Simulation summary

- GaTe (R3m, #160), freestanding sheet, 3 layers: DFT (LDA) calculated lowest direct band-gap energy E_dir 1.060 eV [expt.: GaTe (P63/mmc): smallest direct gap 1.45 eV (film, optical transmission)]
- chalcopyrite CuInS2 (I-42d, #122), (110)-oriented surface, 7.9 Å film: DFT (PBEsol) calculated lowest direct band-gap energy E_dir 0.651 eV [expt.: bulk CuInS2 (chalcopyrite, I-42d): band gap 1.55 eV (single crystal, 4.2 K, photoluminescence)]
- WSTe (R3m), sheet, 2 layers: PBE0@PBE calculated lowest direct band-gap energy E_dir 1.732 eV
- GaScN2 (R3m, #160), (11-20)-oriented surface, 6.6 Å film: DFT (PBEsol) calculated lowest direct band-gap energy E_dir 1.870 eV
- HfSi2C3 (Cmc2_1, #36), (110)-oriented surface, 5.0 Å film: HSEsol calculated lowest direct band-gap energy E_dir 1.923 eV
- MoSSe (P3m1), sheet, 2 layers: PBE+D3(BJ) calculated lowest direct band-gap energy E_dir 1.603 eV
- InGaS2 (P6_3mc, #186), freestanding sheet, 1 layer: HSE06@PBE calculated lowest direct band-gap energy E_dir 2.958 eV
- WS2 (P63/mmc), sheet, 1 layer: HSE06@PBE calculated lowest direct band-gap energy E_dir 2.465 eV [expt.: WS2 (P63/mmc): smallest direct gap 1.97 eV (roughly, as the A exciton's energy, at an unstated temperature, by spectroscopic ellipsometry, on exfoliated multilayer flakes)]